First-principles data

crystal & symmetry & case & observed & functional & remark & result \\
\hline
α-NaVO$_{2}$ & - & - & - & r²SCAN+U+rVV10 & - & net spin moment 0.00 μB/atom \\
rhombohedral HfZr$_{2}$Te$_{3}$S$_{2}$ & R$\bar{3}$m & no spin & - & r²SCAN+rVV10 & - & mean atomic volume 25.5 Å³/atom \\
orthorhombic chromium tungsten oxide (Cr$_{3}$WO$_{8}$) & Immm & - & - & r²SCAN+U & - & net spin moment 0.67 μB/atom \\
monoclinic KCu$_{2}$H$_{3}$O$_{2}$(SO$_{4}$)$_{2}$ & C2/m & - & - & r²SCAN & - & net spin moment 0.00 μB/atom \\
trigonal Gd$_{2}$AuON & P3m1 & - & - & r²SCAN & - & mean atomic volume 19.1 Å³/atom \\
trigonal Ba$_{8}$LaFe intermetallic & P$\bar{3}$m1 & - & - & r²SCAN & - & crystal density 3.64 g cm⁻³; energy of cohesion 2.45 eV per atom; density of states at the Fermi energy 0.80 per eV per atom \\
hexagonal sodium yttrium copper selenide (Na$_{2}$YCuSe$_{3}$) & P6$_{3}$/mmc & - & - & HSE06 & - & mean atomic volume 23.4 Å³/atom \\
tetragonal europium copper silicide (EuCu$_{2}$Si$_{2}$) & I4/mmm & - & - & r²SCAN & - & largest atomic magnetic moment 6.66 μB; μ$_{0M}$ 0.00 T; magnitude of the spin polarization at the Fermi level 0.0 %; energy by which FM order is favored over the best competing order -14 meV per magnetic atom \\
orthorhombic Ru4PrSi2 & #65 & NSP calculation & - & GGA-PBE & - & formation energy 0.13 eV per atom \\
tetragonal lanthanum disilicide & P4$_{2}$/mmc & - & LaSi2 (I41/amd): formation enthalpy -44.4 kcal/mol (298 K) & r²SCAN & - & formation energy -0.69 eV per atom \\
Ta5WC4 & P63/mmc & - & - & r²SCAN & - & net spin moment 0.00 μB/atom \\
monoclinic potassium scandium titanium oxide (KScTi$_{2}$O$_{6}$) & Pc & - & - & r²SCAN+U & - & net spin moment 0.00 μB/atom \\
tetragonal manganese iron chloride (Mn$_{2}$FeCl$_{6}$) & P$\bar{4}$2$_{1}$m & - & - & r²SCAN+U & the magnetic order is undecided & largest atomic magnetic moment 4.50 μB; μ$_{0M}$ 0.00 T; energy by which FM order is favored over the best competing order -20 meV per magnetic atom \\
cubic ScRu$_{2}$Be intermetallic & Fm$\bar{3}$m & - & - & r²SCAN & - & formation energy -0.16 eV per atom \\
MnMo2O7 & R-3 & species: H2O & - & r²SCAN+U & - & energy released on H$_{2}$O uptake 0.64 eV per molecule; gravimetric H$_{2}$O uptake in the first step 0.0 % \\
orthorhombic RbFe$_{2}$SeS$_{2}$ & Cmcm & - & - & r²SCAN & - & largest atomic magnetic moment 3.12 μB; μ$_{0M}$ 0.00 T; energy by which FM order is favored over the best competing order -494 meV per magnetic atom \\
cubic nickel oxide (Ni$_{3}$O$_{4}$) & Fd$\bar{3}$m & double counting: fixed, kelvin: 600 & - & PBEsol+DMFT at 600 K with no U on the anions and a fixed double counting & - & magnetic-ion share of the DMFT DOS at the gap edge where that share is smaller (0 if gapless or if a wide band sets the gap) 0.0 % \\
cubic bismuth rhodium sulfide (BiRhS) & P2$_{1}$3 & - & - & GGA-PBE & - & theoretical minimum direct band gap 0.72 eV \\
triclinic lead lutetium gold selenide (PbLuAuSe$_{3}$) & P$\bar{1}$ & - & - & rev-vdW-DF2 & - & net spin moment 0.00 μB/atom \\
monoclinic Sr$_{2}$Bi$_{2}$O$_{3}$Se$_{2}$ & C2 & - & - & r²SCAN & - & mean atomic volume 22.4 Å³/atom \\
rhombohedral magnesium cobalt oxide (MgCoO$_{2}$) & R$\bar{3}$m & double counting: following, kelvin: 600 & - & PBEsol+DMFT at 600 K & - & magnetic-ion share of the DMFT DOS at the gap edge where that share is smaller (0 if gapless or if a wide band sets the gap) 90 %; mean persistent Co moment (DMFT) 2.9 μB \\
trigonal zinc manganese sulfide (ZnMnS$_{2}$) & P3m1 & - & - & r²SCAN+rVV10 & - & formation energy -1.02 eV per atom \\
tetragonal strontium manganese silicide (SrMn$_{2}$Si$_{2}$) & I4/mmm & - & - & r²SCAN & - & bulk modulus B 68 GPa \\
orthorhombic BeSiO$_{3}$ & Aem2 & - & - & r²SCAN & - & mean atomic volume 10.5 Å³/atom \\
tetragonal lithium manganese arsenide (LiMnAs) & P4/nmm & transition: Néel & Néel temperature 373.8 K (by neutron diffraction, on a powder) & PBE force theorem, Monte Carlo & - & antiferromagnetic ordering temperature T_N (force theorem) 282 K \\
NaAuSe & Fddd & - & - & r²SCAN+rVV10 & - & bulk modulus B 34 GPa \\
B2 HoMg & - & - & - & r²SCAN & - & crystal density 5.84 g cm⁻³; energy above the lowest-energy combination of other phases -13 meV atom⁻¹; density of states at the Fermi energy 1.24 per eV per atom \\
orthorhombic hafnium diselenide & Pnnm & - & HfSe2 (P-3m1): density 7.46 g/cm³ & GGA-PBE & - & crystal density 7.29 g cm⁻³; energy above the lowest-energy combination of other phases 153 meV atom⁻¹; energy of cohesion 5.07 eV per atom \\
tetragonal lithium iron chromium oxide (Li$_{2}$FeCrO$_{4}$) & P$\bar{4}$m2 & - & - & r²SCAN & - & net spin moment 0.00 μB/atom \\
triclinic H$_{4}$P$_{2}$O$_{3}$ & P1 & - & - & r²SCAN+D4 & - & formation energy -1.00 eV per atom \\
Li5GeN3 & C2221 & - & - & r²SCAN & - & net spin moment 0.00 μB/atom \\
RbNaV2O6 & P-1 & - & - & r²SCAN & - & formation energy -2.50 eV per atom \\